Simulation summary

At the revPBE0 level, β-BaHfP$_2$O$_8$ (ε$_{biax}$ = -1.5% in the (0001) plane) shows a computed direct gap E$_g$,dir of 7.216 eV.
According to r2SCAN, tetragonal HfO$_2$ (P4$_2$/nmc, no. 137) (ε$_{biax}$ = +1.2% in the (100) plane) has a direction-averaged optical dielectric constant of 4.705 and a static refractive index n(0) averaged over directions of 2.169. When unstrained HfO2 (phase not stated) is measured, the electronic permittivity is 4 (from refractive index squared) and the refractive index is 1.95 (infrared).
According to SevenNet-0 (machine-learned potential), cubic ordered Ba$_{0.25}$Sr$_{0.75}$O (Pm-3m, no. 221) (ε$_{biax}$ = +1% in the (001) plane) has a volume per atom of 19.1 Å3/atom.
At the r2SCAN+rVV10 level, FeTaCSe2 (P3m1) shows a volume per atom of 15.7 Å3/atom.
At the HSE06 level, orthorhombic ordered K$_{0.5}$Na$_{0.5}$Mg$_{0.25}$Zn$_{0.75}$P (Fmm2, no. 42) (uniaxially strained by +2% along [100]) shows a lowest zone-center optical phonon frequency (negative if imaginary) of 92.41 cm⁻¹.
At the MACE-MPA-0 (machine-learned potential) level, cubic ZrCo$_3$B (Pm-3m, no. 221) (with the lattice vectors of ZrRh$_3$B) shows a lowest zone-center optical phonon frequency (negative if imaginary) of 89.71 cm⁻¹.
According to rVV10, Lu2S3 (Pnma) (remark: without LO-TO splitting) has an ω$_{max}$(Γ) of 341 cm⁻¹. As measured, Lu2S3 (R-3c) has a highest zone-centre phonon of 312 cm⁻¹ (doped, highest Raman peak).
According to PBEsol, SmAg2In (I4/mmm) has a net spin moment of 0.00 μ_B/atom.
According to PBEsol, monoclinic GeSi$_5$ (C2/m, no. 12) has a formation energy of 0.01 eV atom⁻¹.
According to vdW-DF-C09, cubic Mg$_2$Si (uniaxially strained by -1% along [111]) has a volume per atom of 21.4 Å3/atom. Experimentally, unstrained Mg2Si (Fm-3m) has a volume of 21.34 Å³/atom (diffraction).
At the PET-MAD-S 1.6 (machine-learned potential) level, rhombohedral ordered Cd$_{0.4}$Mg$_{0.6}$S$_{0.6}$Se$_{0.4}$ (R3m, no. 160) shows a lowest zone-center optical phonon frequency (negative if imaginary) of 27.49 cm⁻¹.
At the PBEsol level, ScNi4In (Cmmm) shows an electronic density of states near the Fermi level (within about 0.2 eV) of 0.765 states/eV per atom.
At the PBEsol level, Ti2TaNi (P4/mmm) (remark: doubtful: it relaxed to a cell whose proportions differ from the given one's by over 8%) shows a θ$_D$^el of 268.9 K.
At the r2SCAN level, orthorhombic Ba$_2$GaSn (Amm2, no. 38) shows a volume per atom of 38.1 Å3/atom.
According to r2SCAN, Cs2PbH4 (I4/mmm) has a direction-averaged hole mass m$_h$ (harmonic mean) of 0.035 m_0.
At the PBEsol level, rhombohedral ordered GeS$_{0.25}$Se$_{0.25}$Te$_{0.5}$ (R3m, no. 160) (remark: doubtful: it relaxed to a cell whose proportions differ from the given one's by over 8%; without LO-TO splitting) shows an ω$_{max}$(Γ) of 211 cm⁻¹.